Formula & Space group & System & Functional & Remark & Result & expt. \\
\hline
monoclinic AuTlBr4 & C2/m, monoclinic & 2D form, 3 layers & rVV10 & - & cleavage energy 0.30 J/m² & - \\
orthorhombic TaVO5 & Pnma, orthorhombic & Nb dopant on a Ta site, 1 in 4 & HSE06 & doubtful: it includes the strain energy of another functional's geometry & substitution energy 0.63 eV & - \\
BaFe2C2 & I4/mmm & Al substituting for Fe, 1 in 10 & PBEsol & - & density of states within about 0.4 eV of the Fermi level 0.614 states/eV per atom & - \\
tetragonal YGe2TaO8 & I-4m2, tetragonal & - & r2SCAN & - & onset of strong absorption (10 per μm) 4.589 eV; reflectance at 589 nm 12.37 %; refractive index at 589 nm 2.085; extinction coefficient at 589 nm 0.000; refractive index at 193 nm 2.267; extinction coefficient at 193 nm 0.867 & - \\
ZrFe3B2 & P6/mmm & Ga substituting for B, 1 in 12 & r2SCAN & - & density of states within about 0.4 eV of the Fermi level 0.649 states/eV per atom; spin polarisation near the Fermi level -46.45 %; net spin moment of the cell 20.72 μB; largest spin moment on one atom 1.547 μB & - \\
orthorhombic VCr(1 1 0) & Imma, orthorhombic & 4.7 Å film & PBEsol & - & work function 4.07 eV & - \\
trigonal ZrMoS4 & P-3m1, trigonal & neutral native S interstitial, 48-atom cell, from the pure elements & rVV10 & doubtful: the cells may differ in a second way, such as a distortion that only some of them made, so their differences needn't come from the stated change & formation energy 1.37 eV & - \\
hexagonal neptunium(III) bromide(0001) & P63/m, hexagonal & 6.5 Å film & PBEsol+SOC & - & surface energy 0.36 J/m² & - \\
trigonal Pb2CdSeTe2 & P3m1, trigonal & neutral Te monovacancy (next to 3 Cd and 3 Pb), 24-atom cell & HSE06 & - & computed widest gap near the Fermi level 0.543 eV; computed gap between filled and empty levels 0.207 eV & - \\
strontium nitride fluoride & - & film, in (001) orientation,, about 13 Å thick & HISS+SOC & - & computed smallest direct gap 1.927 eV & - \\
hexagonal Ba3Al5 & P63/mmc, hexagonal & - & WC & - & density of states within about 0.4 eV of the Fermi level 0.499 states/eV per atom & - \\
CsRbPtC2 & P3m1 & (11-20) surface, 11.0 Å film & HSE06 & - & computed band gap 1.34 eV & - \\
hexagonal Zr3Ti2Ir3 & P63/mcm, hexagonal & neutral Ti-on-Ir antisite defect, 32-atom cell & r2SCAN+SOC & - & density of states within about 0.4 eV of the Fermi level 0.974 states/eV per atom & - \\
hexagonal IrAl3 & P63/mmc, hexagonal & - & vdW-DF-C09 & - & density of states within about 0.4 eV of the Fermi level 0.225 states/eV per atom & - \\
rhombohedral Ga5N4As & R3m, rhombohedral & P dopant on a N site (site 2 of 4), 1 in 16 & r2SCAN & - & substitution energy 1.31 eV & - \\
trigonal In3Ga5Se8 & P3m1, trigonal & neutral Se monovacancy (site 8 of 8), 64-atom cell, from the pure elements & rVV10 & - & formation energy 1.87 eV & - \\
PtCoGa & P-1 & - & HSE06 & - & computed band gap 0.00 eV & - \\
cubic MnNi7 & Fm-3m, cubic & Ti dopant on a Mn site, 1 in 4 & r2SCAN & - & density of states within about 0.4 eV of the Fermi level 0.939 states/eV per atom; spin polarisation near the Fermi level -63.16 %; largest spin moment on one atom 3.643 μB & - \\
trigonal Mg3Cd2ZnS6 & P3m1, trigonal & Al dopant on a Zn site, 1 in 4 & r2SCAN & - & lattice constant a 4.042 Å; lattice constant c 19.71 Å; mean distance from the doped site to its 4 nearest neighbours 2.333 Å; change in volume per atom 0.786 % & - \\
rhombohedral Mg4Zn3O7 & R-3m, rhombohedral & - & PBEsol & - & computed widest gap near the Fermi level 1.928 eV; computed gap between filled and empty levels 1.928 eV & - \\
PtS2 & P63mc & sheet, 2 layers & sX-LDA & - & computed band gap 1.41 eV & PtS2 (1T layered, P-3m1): band gap = 1.03 eV (few layers, film, 3.8 nm, 77 K, STS) \\
tetragonal TiSiSb(1 0 0) & P4/nmm, tetragonal & 7.2 Å film & r2SCAN+D3(BJ)-ATM & - & work function 4.29 eV & - \\
rhombohedral V7Co6(10-11) & R-3m, rhombohedral & 8.0 Å film & r2SCAN & - & work function 4.44 eV & - \\
orthorhombic NiAuSn2 & Pmmn, orthorhombic & - & LDA & - & density of states within about 0.2 eV of the Fermi level 0.435 states/eV per atom & - \\
tetragonal Fr4TeO5 & I4, tetragonal & Nb dopant on a Te site, 1 in 4 & r2SCAN+D3(BJ)-ATM & doubtful: the cell's symmetry or starting geometry may have kept it from a lower structure & substitution energy -4.56 eV & - \\
Ni3InSnS2 & R-3m & neutral Sn-on-In antisite, 28-atom cell, from the pure elements & PBEsol & - & formation energy 0.19 eV & - \\
Cu3Au-type Pd3Sn & - & Ru dopant on a Sn site, 1 in 8 & optB88-vdW & doubtful: the moment doesn't fit the electron count, so bands are partly filled on this k-mesh & net spin moment of the cell 3.494 μB; largest spin moment on one atom 2.034 μB & - \\
trigonal Mn2Rh3Ge & P-3m1, trigonal & neutral Rh-on-Ge antisite defect, 36-atom cell, from the pure elements & MACE-MPA-0 (machine-learned potential) & - & formation energy 2.10 eV & - \\
monoclinic Zr4Si5Ge3 & Cm, monoclinic & - & r2SCAN+SOC & - & density of states within about 0.4 eV of the Fermi level 0.278 states/eV per atom; energy of mixing from ZrSi2 and ZrGe2 in the Cmcm structure 15.58 meV/atom & - \\
monoclinic In8N3Sb5 & Cm, monoclinic & neutral In monovacancy (site 1 of 8), 48-atom cell, from the pure elements & PBEsol & - & formation energy 0.72 eV & - \\
2H-barium nickel trioxide & - & Fe dopant on a Ni site, 1 in 6 & OFR2 & - & net spin moment of the cell 1.999 μB; largest spin moment on one atom 1.742 μB & - \\
Ir7In & Fm-3m & neutral B interstitial, 32-atom cell & vdW-DF3-opt2 & - & density of states within about 0.4 eV of the Fermi level 0.802 states/eV per atom & - \\